Q: What does PET-OMAD-S (machine-learned potential) give for ZrC (space group Fm3̄m) (lattice fixed to that of TiC) (remark: without LO-TO splitting)?
A: The highest zone-center phonon frequency is 660 cm⁻¹.

Q: What does MACE-MPA-0 (machine-learned potential) give for FeCo7 (space group Pmm2) (remark: without LO-TO splitting)?
A: The highest zone-center phonon frequency is 229 cm⁻¹.

Task: estimate the r2SCAN result for HfZr (space group P6̄m2) (-4.5% equibiaxial strain in (0001)) (remark: without LO-TO splitting).
Answer: highest zone-center phonon frequency 140 cm⁻¹

Q: What does Tersoff (force field) give for SiGe (space group P3m1) (ε = -1.5% along [11̄00], all other strain components zero) (remark: without LO-TO splitting)?
A: The highest zone-center phonon frequency is 509 cm⁻¹.
Experiment gives Si0.5Ge0.5 (diamond-type random alloy, Fd-3m) a highest zone-centre phonon of 490 cm⁻¹ (film, 300 K, Raman scattering).

Q: What does PBEsol give for In₅P₂As₂Sb (space group I4̄m2) (remark: without LO-TO splitting)?
A: The highest zone-center phonon frequency is 299 cm⁻¹.

Task: estimate the optB88-vdW result for TiMo (space group Cmmm) (remark: without LO-TO splitting).
Answer: highest zone-center phonon frequency 226 cm⁻¹

Q: What does PET-MAD-S 1.6 (machine-learned potential) give for TaNb₂N₃ (space group R32) (remark: without LO-TO splitting)?
A: The highest zone-center phonon frequency is 560 cm⁻¹.

Q: What does PET-MAD-S 1.6 (machine-learned potential) give for InGaSb₂ (space group P3m1) (-2% equibiaxial strain in (101̄0)) (remark: without LO-TO splitting)?
A: The highest zone-center phonon frequency is 215 cm⁻¹.

Task: estimate the MACE-MPA-0 (machine-learned potential) result for NbTeF₂ (space group P4/mmm) (remark: without LO-TO splitting).
Answer: highest zone-center phonon frequency 422 cm⁻¹

Q: What does SevenNet-0 (machine-learned potential) give for Sr₃ZrSn₂O₉ (space group P3̄m1) (remark: without LO-TO splitting)?
A: The highest zone-center phonon frequency is 793 cm⁻¹.

Task: estimate the PBEsol result for ScTaO₄ (space group Cmmm) (biaxially strained by -3% in the (100) plane, cell otherwise fixed) (remark: without LO-TO splitting).
Answer: highest zone-center phonon frequency 869 cm⁻¹

Q: What does PBEsol give for hawleyite (CdS) (remark: without LO-TO splitting)?
A: The highest zone-center phonon frequency is 235 cm⁻¹.
Experimentally, CdS (F-43m) has a highest zone-centre phonon of 246 cm⁻¹ (film, 4.1 nm, 100 K, in situ resonant Raman).

Task: estimate the PBEsol+U result for cubic perovskite KNiF3 (space group Pm-3m) (remark: not the ground state; without LO-TO splitting).
Answer: highest zone-center phonon frequency 465 cm⁻¹
When it is measured, the highest zone-centre phonon is 447.5 cm⁻¹ (infrared reflectivity fit).

Task: estimate the PBE result for calcite-type MgCO₃ (remark: without LO-TO splitting).
Answer: highest zone-center phonon frequency 1416 cm⁻¹
In the lab, MgCO3 (R-3c) shows a highest zone-centre phonon of 1446 cm⁻¹ (single crystal, Raman).

Task: estimate the SevenNet-0 (machine-learned potential) result for Ca₂ZnO₂Cl₂ (space group I4/mmm) (remark: without LO-TO splitting).
Answer: highest zone-center phonon frequency 582 cm⁻¹

Q: What does PBE give for Lu₂CuGa₈ (space group P4/mmm) (remark: without LO-TO splitting)?
A: The highest zone-center phonon frequency is 211 cm⁻¹.

Q: What does PBE+D3(BJ) give for ZrS2 (space group P-3m1) (remark: without LO-TO splitting)?
A: The highest zone-center phonon frequency is 324 cm⁻¹.
Experiment gives it a highest zone-centre phonon of 335 cm⁻¹ (Raman at room temperature).

Q: What does PET-OMat-S (machine-learned potential) give for LiLu4InS8 (space group F-43m) (remark: without LO-TO splitting)?
A: The highest zone-center phonon frequency is 325 cm⁻¹.

Q: What does EAM (force field) give for TiW (space group Cmmm) (+1% equibiaxial strain in (010)) (remark: without LO-TO splitting)?
A: The highest zone-center phonon frequency is 272 cm⁻¹.

Q: What does PET-MAD-S 1.6 (machine-learned potential) give for half-Heusler YPdBi (space group F-43m) (remark: without LO-TO splitting)?
A: The highest zone-center phonon frequency is 157 cm⁻¹.

Task: estimate the PET-MAD-S 1.6+D3(BJ) (machine-learned potential) result for MoSeS (space group P-6m2) (remark: without LO-TO splitting).
Answer: highest zone-center phonon frequency 433 cm⁻¹
In the lab, MoSeS (P3m1) shows a highest zone-centre phonon of 442 cm⁻¹ (film, 1 layer, 10 K, Raman).

Q: What does SevenNet-l3i5 (machine-learned potential) give for wurtzite AlN (space group P63mc) (-0.8% biaxial strain in the (0001) plane) (remark: without LO-TO splitting)?
A: The highest zone-center phonon frequency is 736 cm⁻¹.
Measurements on AlN (F-43m) find a highest zone-centre phonon of 646 cm⁻¹ (film, infrared spectroscopic ellipsometry).

Task: estimate the vdW-DF-cx result for Cu₄BN₂Cl (space group P4/mmm) (remark: without LO-TO splitting).
Answer: highest zone-center phonon frequency 1341 cm⁻¹

Task: estimate the PBE result for K2ZnO2 (space group Immm) (remark: without LO-TO splitting).
Answer: highest zone-center phonon frequency 481 cm⁻¹

Q: What does PET-MAD-S 1.6 (machine-learned potential) give for Al₂CS (space group R3̄m) (remark: without LO-TO splitting)?
A: The highest zone-center phonon frequency is 566 cm⁻¹.

Q: What does MACE-MPA-0 (machine-learned potential) give for RuNiBi₂ (space group P3̄m1) (remark: without LO-TO splitting)?
A: The highest zone-center phonon frequency is 154 cm⁻¹.

Q: What does PET-OMat-S (machine-learned potential) give for a two-dimensional (2D) nanosheet of AlCl₃ (remark: without LO-TO splitting)?
A: The highest zone-center phonon frequency is 469 cm⁻¹.

Q: What does PBE+D3(BJ) give for AlCu₂InO₄ (space group P3̄m1) (-0.8% equibiaxial strain in (0001)) (remark: without LO-TO splitting)?
A: The highest zone-center phonon frequency is 744 cm⁻¹.

Q: What does LDA give for wurtzite AlP (-2.4% equibiaxial strain in (112̄0)) (remark: without LO-TO splitting)?
A: The highest zone-center phonon frequency is 454 cm⁻¹.

Task: estimate the PET-OMat-S (machine-learned potential) result for In₄Al₂As₃Sb₃ (space group P3m1) (remark: without LO-TO splitting).
Answer: highest zone-center phonon frequency 343 cm⁻¹

Q: What does SevenNet-l3i5 (machine-learned potential) give for Ca2OF2 (space group Cmmm) (remark: without LO-TO splitting)?
A: The highest zone-center phonon frequency is 556 cm⁻¹.

Q: What does PBEsol give for Ga₂AlP₂Sb (space group Imm2) (lattice fixed to that of Ga₂AlAs₂Sb) (remark: without LO-TO splitting)?
A: The highest zone-center phonon frequency is 367 cm⁻¹.